First-principles data

When Sr2CaRuO6 [I4/m] (-0.8% biaxial strain in the (001) plane) is calculated with HSE12s, the magnetic moment per atom is 0.20 μB per atom. We ran r2SCAN+D3(BJ) on ReF6 [P-31m] and found that its magnetic moment per atom is 0.14 μB per atom. We ran revTPSS on MnFe2Pt2Ni5 [P4mm] and found that its magnetic moment per atom is 1.27 μB per atom. We ran HSE06 on Mn2AlInN [P4/mmm] and found that its magnetic moment per atom is 1.49 μB per atom. When Sc3HfCo4 [Pmmm] (spins ferromagnetic) is calculated with PBEsol, the magnetic moment per atom is 0.16 μB per atom. When ordered TiW0.5Mo0.5Co4 [P3m1] (+5.4% shear strain between [0001] and [1-100]) is calculated with PBEsol, the magnetic moment per atom is 0.37 μB per atom. When Y2Nb3FeGe4 [C222] is calculated with r2SCAN, the magnetic moment per atom is 0.28 μB per atom. We ran LDA on ScTiFe2 [P4/mmm] and found that its magnetic moment per atom is 0.09 μB per atom. We ran SCAN+rVV10 on Ti4CoCu [P4/mmm] (-0.5% biaxial strain in the (110) plane) and found that its magnetic moment per atom is 0.13 μB per atom. We ran PBEsol on ZrNbMn2Ge2 [P4mm] and found that its magnetic moment per atom is 0.66 μB per atom. We ran WC on CoPt2Cu3 [Pmmm] (+1.5% biaxial strain in the (001) plane, other dimensions held) and found that its magnetic moment per atom is 0.41 μB per atom. When FeO2I [C2/m] is calculated with PBEsol, the magnetic moment per atom is 0.00 μB per atom. We ran MS-B86bl on UCoAs2 [P4/nmm] and found that its magnetic moment per atom is 0.29 μB per atom. Experimentally, UCoAs2 (P4/nmm) has a net moment of 0.45 μB/atom (roughly). When AgFe2SbTe4 [Aem2] is calculated with r2SCAN (remark: not the ground state), the magnetic moment per atom is 0.91 μB per atom. We ran PBEsol on MnCu3Fe6Al6 [C2] and found that its magnetic moment per atom is 0.19 μB per atom. We ran LDA on TiMo2S6 [P-31m] (on the lattice of TiSn2S6) and found that its magnetic moment per atom is 0.00 μB per atom.